Calculated properties

Measurements on undoped KBe2BO3F2 (R32) find an optical gap of 9.7 eV (7 K, lowest).
Q: What does TPSS give for the N_O defect in KBe2BO3F2 (#155) (1 of 12 replaced)?
A: The theoretical maximum gap around the Fermi energy is 4.214 eV and the theoretical electronic gap between occupied and empty levels is 2.050 eV.

Q: What does r2SCAN+D4 give for the neutral Ga_As defect in Ga4P2SbAs (#82) (cell size N_atoms = 40)?
A: The theoretical maximum gap around the Fermi energy is 0.869 eV and the theoretical electronic gap between occupied and empty levels is 0.000 eV.

Q: What does DFT-LDA give for a neutral Se interstitial in ZrSn3S3Se5 (Pm) (24-atom cell)?
A: The theoretical maximum gap around the Fermi energy is 0.356 eV and the theoretical electronic gap between occupied and empty levels is 0.356 eV.

Q: What does HSE06@PBE give for Ge3Si3N8 (#174)?
A: The theoretical maximum gap around the Fermi energy is 4.607 eV and the theoretical electronic gap between occupied and empty levels is 4.607 eV.

In experiments on undoped Sr2ZnMoO6 (I4/m), the band gap is 2.7 eV (powder, diffuse reflectance).
Q: What does HSE give for the neutral V_Sr defect in tetragonal Sr2ZnMoO6 (cell size N_atoms = 30)?
A: The theoretical maximum gap around the Fermi energy is 2.352 eV, the theoretical electronic gap between occupied and empty levels is 0.942 eV, the total magnetization of the cell is 2 μ_B and the largest local magnetic moment (spin contribution) is 0.669 μ_B.

Q: What does GGA-PBE give for the Zr_In defect (site 1 of 2) in Y2Sc3In2N7 (#44) (1 of 4 replaced)?
A: The theoretical maximum gap around the Fermi energy is 0.774 eV and the theoretical electronic gap between occupied and empty levels is 0.000 eV.

Q: What does HSE give for As substituting for S (site 7 of 7) in Sn4S7Se (Pm) (1 in 14) (remark: doubtful)?
A: The theoretical maximum gap around the Fermi energy is 0.371 eV and the total magnetization of the cell is 1 μ_B.

In the lab, undoped SiC (2H, P63mc) shows a band gap of 3.33 eV (indirect, exciton gap).
Q: What does revPBE+D3(BJ) give for the N_C defect in 2H-carborundum (#186) (1 of 24 replaced)?
A: The theoretical maximum gap around the Fermi energy is 2.264 eV and the theoretical electronic gap between occupied and empty levels is 0.000 eV.

Experiment gives Al0.5In0.5N (alloy, wurtzite, P63mc) an optical gap of 2.56 eV (film, sputtered on sapphire, degenerate n-type 10^20-10^21 cm-3, Burstein-Moss shifted).
Q: What does PBE+D3(BJ) give for InAlN2 (#8)?
A: The theoretical maximum gap around the Fermi energy is 1.294 eV and the theoretical electronic gap between occupied and empty levels is 1.294 eV.

Q: What does HSE06@PBE give for Si3GeO8 (Cmmm)?
A: The theoretical maximum gap around the Fermi energy is 6.070 eV and the theoretical electronic gap between occupied and empty levels is 6.070 eV.

Q: What does r²SCAN give for ScIn3N4 (#6)?
A: The theoretical maximum gap around the Fermi energy is 1.044 eV and the theoretical electronic gap between occupied and empty levels is 1.044 eV.

As measured, Al0.5Ga1.5O3 (alloy, monoclinic beta, C2/m) has a band gap of 5.15 eV (film, XPS energy loss onset).
Task: estimate the GGA-PBEsol result for AlGa3O6 (R3).
Answer: theoretical maximum gap around the Fermi energy 3.297 eV and theoretical electronic gap between occupied and empty levels 3.297 eV

Task: estimate the HSE result for the Cu_Mg defect (site 2 of 2) in CdMg3O4 (#115) (1 of 12 replaced).
Answer: theoretical maximum gap around the Fermi energy 2.925 eV, theoretical electronic gap between occupied and empty levels 2.925 eV, total magnetization of the cell 1 μ_B and largest local magnetic moment (spin contribution) 0.759 μ_B

Q: What does GFN1-xTB (tight binding) give for the neutral S_Se defect in a sheet of Mo3Se2S4 (cell size N_atoms = 36)?
A: The theoretical maximum gap around the Fermi energy is 1.272 eV and the theoretical electronic gap between occupied and empty levels is 1.272 eV.

Task: estimate the HSE06@PBE result for NaInF4 (#166).
Answer: theoretical maximum gap around the Fermi energy 6.314 eV and theoretical electronic gap between occupied and empty levels 6.314 eV

Task: estimate the HSE result for the Sb_Zr defect in HfZrS4 (#164) (1 of 4 replaced) (remark: doubtful).
Answer: theoretical maximum gap around the Fermi energy 0.554 eV, total magnetization of the cell 0.500 μ_B and largest local magnetic moment (spin contribution) 0.075 μ_B

As measured, unstrained AlSb (zincblende, F-43m) has a band gap of 1.58 eV (300 K).
Task: estimate the SCAN result for aluminium antimonide (AlSb) (#156) (at a (0001) biaxial strain of +1%).
Answer: theoretical maximum gap around the Fermi energy 1.045 eV and theoretical electronic gap between occupied and empty levels 1.045 eV

Task: estimate the HSE06@PBE result for SnGe2Te3 (#8).
Answer: theoretical maximum gap around the Fermi energy 0.761 eV and theoretical electronic gap between occupied and empty levels 0.761 eV

Q: What does PBE+rVV10L give for the neutral Ge_Zn defect (site 2 of 2) in Zn2SnGeO6 (#146) (cell size N_atoms = 40)?
A: The theoretical maximum gap around the Fermi energy is 0.777 eV and the theoretical electronic gap between occupied and empty levels is 0.472 eV.

As measured, Al4C3 (R-3m) has a band gap of 3.0 eV (approximate value).
Q: What does HSE give for rhombohedral tetraaluminium tricarbide (#166)?
A: The theoretical maximum gap around the Fermi energy is 2.172 eV and the theoretical electronic gap between occupied and empty levels is 2.172 eV.

Task: estimate the HSE06+D3(BJ) result for Y2Sc2InN5 (#12).
Answer: theoretical maximum gap around the Fermi energy 1.760 eV and theoretical electronic gap between occupied and empty levels 1.760 eV

Q: What does GFN1-xTB (tight binding) give for Mo3WS8 (#44) (remark: doubtful: it relaxed to a cell whose proportions differ from the given one's by over 8%)?
A: The theoretical maximum gap around the Fermi energy is 1.029 eV and the theoretical electronic gap between occupied and empty levels is 1.029 eV.

When H2CdO2 (P-3m1) is measured, the band gap is 4.45 eV (nanostructure, 40 nm, optical absorption).
Q: What does PBE0@PBE give for H2CdO2 (#164) ((0001) biaxial strain ε∥ = +1%, ordered-cell indexing)?
A: The theoretical maximum gap around the Fermi energy is 3.967 eV and the theoretical electronic gap between occupied and empty levels is 3.967 eV.

Q: What does HSE06@PBE give for MgCdZnO3 (#11)?
A: The theoretical maximum gap around the Fermi energy is 2.595 eV and the theoretical electronic gap between occupied and empty levels is 2.595 eV.

Task: estimate the r²SCAN result for the Sn_Sb defect (next to 2 Al and 2 Ga) in In2GaAl2Sb5 (#44) (dopant: Sn, 20%).
Answer: theoretical maximum gap around the Fermi energy 0.307 eV and theoretical electronic gap between occupied and empty levels 0.000 eV

Q: What does DFT-LDA give for N substituting for O (site 1 of 3) in InAlO3 (R3m) (4.76% N)?
A: The theoretical maximum gap around the Fermi energy is 1.613 eV and the theoretical electronic gap between occupied and empty levels is 0.000 eV.

Task: estimate the r²SCAN result for the B_Si defect (site 2 of 4) in Ge2Si (#6) (1 of 8 replaced).
Answer: theoretical maximum gap around the Fermi energy 0.555 eV and theoretical electronic gap between occupied and empty levels 0.000 eV

Measurements on Sb2Se1.5Te1.5 (alloy) find an optical gap of 0.09 eV (optical properties).
Task: estimate the PBE0@PBE result for Sb4Se3Te3 (P-1).
Answer: theoretical maximum gap around the Fermi energy 1.135 eV and theoretical electronic gap between occupied and empty levels 1.135 eV

Task: estimate the HSE03 result for a neutral Al vacancy (site 3 of 5) in GaAl5P6 (P3m1) (36-atom cell) (remark: doubtful: the moment doesn't fit the electron count, so bands are partly filled on this k-mesh).
Answer: theoretical maximum gap around the Fermi energy 1.361 eV, theoretical electronic gap between occupied and empty levels 0.000 eV, total magnetization of the cell 2 μ_B and largest local magnetic moment (spin contribution) 0.291 μ_B

Task: estimate the HSE06@PBE result for InGaAl2N4 (#6).
Answer: theoretical maximum gap around the Fermi energy 2.539 eV and theoretical electronic gap between occupied and empty levels 2.539 eV

Task: estimate the DFT-LDA result for the neutral Ge_Si defect in GeSiS2Se2 (#5) (cell size N_atoms = 30).
Answer: theoretical maximum gap around the Fermi energy 1.421 eV and theoretical electronic gap between occupied and empty levels 1.421 eV

Q: What does GGA-PBEsol give for the Ga_Sn defect (site 2 of 2) in HfSn3O8 (#10) (1 of 6 replaced)?
A: The theoretical maximum gap around the Fermi energy is 1.795 eV and the theoretical electronic gap between occupied and empty levels is 0.000 eV.